Calculated properties

With rev-vdW-DF2, we obtain for h-BN (at 2 GPa) a volume of 8 Å³/atom. Measurements on BN (P63/mmc) at ambient pressure find a volume of 9.04 Å³/atom (diffraction).
Calculations on TaPt in P4/mmm with PBEsol yield a volume of 16 Å³/atom.